Simulation summary

* ordered Ti0.5Hf0.5Ga3 (P4/mmm, no. 123), lattice fixed to that of ScHfGa6: r2SCAN meta-GGA (remark: doubtful) density of states within about 0.2 eV of the Fermi energy 0.520 states/eV per atom
* Sc2GaN3 (P2_1/m, no. 11): HSE06 hybrid DFT calculated band-gap energy 1.93 eV
* Pd3In (Pm-3m, no. 221), -1.6% strain applied along the [110] axis: DFT (PBEsol) lowest Γ-point phonon frequency excluding acoustic modes (imaginary reported as negative) 122.4 1/cm
* CaPbSe2 (P4/mmm): WC V/N 27.4 Å³ per atom
* Ge2Y2S5 (P-3m1, no. 164), lattice fixed to that of Ge2Bi2S5: r2SCAN+rVV10 average distance from each atom to its closest neighbor 2.677 angstrom, average distance from the Y site to its 6 nearest neighbors 2.756 angstrom
* Ca3VO4 (P2/c, no. 13): r2SCAN meta-GGA V/N 12.6 Å³ per atom
* L12 Fe3Pt (Pm-3m, no. 221), (110) plane strained biaxially by -2.4%: MEAM (force field) V/N 12.3 Å³ per atom; vs measured: unstrained Fe3Pt (Pm-3m): volume 12.97 Å³/atom (diffraction)
* RuIr3 (Pm-3m): HSE06 hybrid DFT density of states within about 0.2 eV of the Fermi energy 0.631 states/eV per atom, ⟨vF⟩ 7.753 10⁵ m/s